First-principles data

compound, symmetry, case, theory, remark, result, experimental value
WO2, Fm-3m, at 6 gigapascals, DFT-r2SCAN, -, V/N 9.7 A^3/atom, WO2 (P21/c) at ambient pressure: volume 11.09 Å³/atom (diffraction)
Hf2ZrMoN4, P3m1, at 5 GPa, DFT-PBEsol, -, unit-cell parameter a 3.019 angstrom; cell length c 11.34 angstrom; volumetric mass density 11.14 g/cm³; mean distance to the closest neighbouring atom 2.226 angstrom, -
ordered Cd0.75Zn0.25F2, Cmmm, -, SevenNet-l3i5 (machine-learned potential), -, compression modulus 82 GPa, -
quartz-type GaAsO4, -, under uniaxial strain of -2.4% in the [11-20] direction, DFT-PBE, -, calculated E_gap 3.17 eV, -
TiSnSe4, P2/m, on the lattice of ZrSnSe4, DFT (LDA), -, DOS(E_F) 0.310 states/eV per atom, -
Au, -, -, DFT-PBE, -, electronic DOS in a window of about ±0.2 eV centered on the Fermi energy 0.292 states/eV per atom; average Fermi velocity 13.25 10⁵ m/s; isotropic shear modulus μ (Hill approximation) 18.43 GPa; polycrystalline Young's modulus (Hill) 52.97 GPa; C11 155.1 GPa; C12 133.5 GPa, "shear modulus 27 GPa, Young's modulus 81 GPa (fcc), C11 186 GPa (fcc, single crystal, 298 K), C12 164.5 GPa (single crystal)"
CoNi2Si6, I4/mmm, ε_biax = +1% in the (110) plane, GFN1-xTB (tight binding), doubtful: it relaxed to a cell whose proportions differ from the given one's by over 8%, strain energy 0.873 meV atom⁻¹; ⟨σ_∥⟩ (tension positive) 1.023 GPa, -
PtSe2, -, "two-dimensional (2D) nanosheet, biaxially strained in plane by -1%", DFT-PBE, -, lowest zone-centre optic mode frequency (negative when imaginary) 171.4 cm⁻¹, -
hcp Mg, P63/mmc, -, DFT-PBEsol, -, "volumetric mass density 1.794 g/cm³; mean distance to the closest neighbouring atom 3.149 angstrom; unit-cell parameter a 3.189 angstrom; cell length c 5.108 angstrom; ⟨d_NN⟩ (Mg site, 12-fold coordination) 3.169 angstrom", "density 1.74 g/cm³ (hex), a = 3.203, c = 5.202 Å (hexagonal)"
Mo4SSe3Te4, P3m1, ε_biax = -0.8% in the (0001) plane, DFT (LDA), -, strain energy 1.809 meV atom⁻¹; ⟨σ_∥⟩ (tension positive) -1.687 GPa, -
LiMoP2O8, P21/c, "uniaxial [100] strain of -4.5%, laterally clamped", CHGNet 0.3.0 (machine-learned potential), -, strain energy 8.042 meV atom⁻¹; tension-positive uniaxial stress -3.957 GPa, -
Sb3GaSe4Te2, -, "two-dimensional (2D) nanosheet, biaxially strained in plane by +1%", HSE06@PBE, doubtful, electron affinity (EA) 4.54 eV, -
TiO2, P3221, -, rigid-ion Morse (force field), -, V/N 19.2 A^3/atom, TiO2 (P42/mnm): volume 10.41 Å³/atom (diffraction)
MgSO4, Cmcm, -, PBE0@PBE, -, calculated min. direct gap 8.606 eV, -
ordered GeS0.5Te0.5, Pm, ε_biax = -0.8% in the (001) plane, PET-OMat-S (machine-learned potential), without LO-TO splitting, highest Γ-point phonon frequency 250 cm⁻¹, -
AsVSe4, P-6m2, on the lattice of SbVSe4, optB88-vdW, -, net spin moment 0.17 μB/atom, -
Cu2As2S3TeSe2, Cm, -, PBE+rVV10L, -, calculated E_gap 0.00 eV, -
ilmenite-type MgGeO3, -, -, rigid-ion Morse (force field), -, compression modulus 188 GPa, "bulk modulus 195 GPa (ilmenite, powder, isothermal, diamond anvil cell XRD)"
Sr2TiMnO6, P4/mmm, +3% shear strain between [110] and [001], DFT-PBE, not the ground state; doubtful, electronic DOS in a window of about ±0.2 eV centered on the Fermi energy 0.074 states/eV per atom; spin polarization near E_F 94.76 %, -
GaBPSb, R3m, -, DFT-PBE, -, CBM effective mass 0.31 m0, -
CuIn2, P-3m1, at 4 GPa, RPBE, -, V/N 20.6 A^3/atom, -
ordered In0.2Ga0.8P, Imm2, -, SevenNet-l3i5 (machine-learned potential), -, formation energy -0.37 eV per atom, -
TaW2ReSe8, Pmm2, -1.6% uniaxial strain along [001], PBE+D3(BJ), -, net spin moment 0.02 μB/atom, -
ordered Mg0.2Zn0.8O, R3m, ε_biax = +1.5% in the (0001) plane, rigid-ion Morse (force field), -, strain energy 4.067 meV atom⁻¹; ⟨σ_∥⟩ (tension positive) 3.619 GPa, -